Computed values

Compound & Symmetry & Case & Theory & Remark & Result & lab value \\
\hline
zinc(II) oxide (ZnO) & - & nanosheet & hybrid DFT (HSE06) & - & computed minimum direct energy gap 4.512 eV & - \\
PtNiGeSi & P21 & -1.5% uniaxial strain along [100] & DFT (PBE) & - & mean atomic volume 14 Å³/atom & - \\
NbAs & P63/mmc & - & DFT (PBEsol) & - & density of states within about 0.2 eV of the Fermi energy 0.493 states/eV per atom & - \\
ordered Cd0.5Zn0.5PtF6 & No. 2 & (001) plane strained biaxially by -1.5% & DFT (PBE) & - & unit-cell parameter a 5.124 Å; unit-cell edge length b 5.509 Å; lattice parameter c 9.323 Å; volumetric mass density 5.915 g/cc; nearest-neighbor distance averaged over all atoms 1.988 Å; shortest Cd–X distance (X in the first shell) 2.250 Å & - \\
4H-ZnSe & P63mc & - & DFT (PBEsol) & - & formation energy from the elements -0.7 eV per atom & ZnSe (F-43m): formation enthalpy = -38 kcal/mol (298 K) \\
ordered Sn0.5Si0.5O2 & No. 5 & (010) plane strained biaxially by -2.4% & HSE06@PBE & - & computed minimum direct energy gap 4.205 eV & - \\
Zn3SSeTe & P3m1 & - & RPBE & - & formation energy from the elements -0.6 eV per atom & - \\
SnPtS2Se2 & P2/m & - & PBE+D3(BJ) & doubtful: the gap is so narrow that the bands may be inverted & directional harmonic mean hole mass ⟨1/mh*⟩⁻¹ 0.270 m0 & - \\
ordered ZnSe0.4Te0.6 & No. 119 & - & DFT (PBEsol) & - & computed band gap Eg 1.0 eV & - \\
TaW & I41/amd & - & DFT (PBEsol) & - & density of states within about 0.4 eV of the Fermi energy 0.734 states/eV per atom & - \\
rocksalt hafnium mononitride & No. 225 & - & DFT (PBE) & - & unit-cell parameter a 4.544 Å; volumetric mass density 13.63 g/cc; nearest-neighbor distance averaged over all atoms 2.272 Å & a = 4.518 Å (fcc), density = 14 g/cm³ \\
Cl6CsPtRb & No. 216 & at 4.5 GPa & DFT (PBE) & - & unit-cell parameter a 9.642 Å; volumetric mass density 4.639 g/cc; nearest-neighbor distance averaged over all atoms 2.573 Å; shortest Cs–X distance (X in the first shell) 3.410 Å; distance from cesium to the furthest atom in its first coordination sphere 3.410 Å; (V − V0)/V0 -20.16 % & - \\
ordered Ta0.5Nb0.5B & No. 38 & [100] axis strained uniaxially by +1% & DFT (PBEsol) & - & mean atomic volume 11 Å³/atom & - \\
gallium(III) phosphide (GaP) & No. 225 & keeping the InP lattice & DFT (PBEsol) & - & nearest-neighbor distance averaged over all atoms 2.726 Å; mean bond length between the Ga site and its 6 nearest neighbours 2.726 Å & - \\
PbSrZr2O6 & R3m & - & SevenNet-0 (machine-learned potential) & - & formation energy from the elements -2.8 eV per atom & - \\
Mo3ReS4Se4 & No. 6 & (001) plane strained biaxially by +1.2% & DFT (PBE) & - & density of states within about 0.4 eV of the Fermi energy 0.269 states/eV per atom & - \\
ordered Ti0.5Hf0.5O2 & No. 65 & (001) plane strained biaxially by +0.8% & DFT (PBEsol) & - & mean atomic volume 12 Å³/atom & - \\
WMoTe4 & - & sheet & RPBE & - & CBM depth below vacuum 3.5 eV & - \\
AlB7N8 & No. 8 & - & r2SCAN+D3(BJ) & - & me* 1.47 m0 & - \\
perovskite NaO3W & - & - & DFT (LDA) & doubtful & density of states within about 0.2 eV of the Fermi energy 0.185 states/eV per atom & - \\
ordered Ba0.5Sr0.5TiO3 & No. 225 & (111) plane strained biaxially by +1.5% & MACE-MPA-0 (machine-learned potential) & - & E_strained − E_unstrained 6.387 meV atom⁻¹; average in-plane normal stress (+ tensile, − compressive) 5.252 GPa & - \\
zirconium(IV) telluride (ZrTe2) & No. 164 & (0001) plane strained biaxially by -1% & PBE+D3(BJ) & - & mean atomic volume 28 Å³/atom & - \\
sellaite (magnesium difluoride) & - & - & DFT (r2SCAN) & - & lowest zone-center optical phonon frequency (negative if imaginary) 84.37 cm-1; mean high-frequency relative permittivity 1.952 & electronic permittivity = 1.9 (rutile) \\
ordered P2S1.5Se1.5 & No. 8 & (001) plane strained biaxially by -2.4% & PBE+D3(BJ) & - & mean atomic volume 19 Å³/atom & - \\
S4SnV & No. 164 & - & hybrid DFT (HSE06) & - & magnetic moment 0.2 μB/atom & - \\
ordered In0.75Ga0.25Se & No. 156 & - & PBE+D3(BJ) & - & mean atomic volume 28 Å³/atom & - \\
FeSi-type ruthenium monosilicide & - & - & CHGNet 0.3.0 (machine-learned potential) & - & mean atomic volume 13 Å³/atom & - \\
Al3O6Sc & No. 8 & +3.6% biaxial strain in (100), no Poisson relaxation & vdW-DF-cx & - & computed band gap Eg 3.9 eV & - \\
CGeSnV & No. 160 & at 4 GPa & rev-vdW-DF2 & - & mean Fermi velocity ⟨vF⟩ 5.140 10⁵ m/s & - \\
silver aluminum oxide (AgAlO2) & No. 194 & - & PET-OMAD-S (machine-learned potential) & - & mean atomic volume 11 Å³/atom & volume = 11.09 Å³/atom (diffraction) \\
Li2O6SnW & No. 83 & at 5 GPa & WC & - & computed band gap Eg 2.4 eV & - \\
SnWO5 & I4mm & - & vdW-DF-cx & - & mean atomic volume 19 Å³/atom & - \\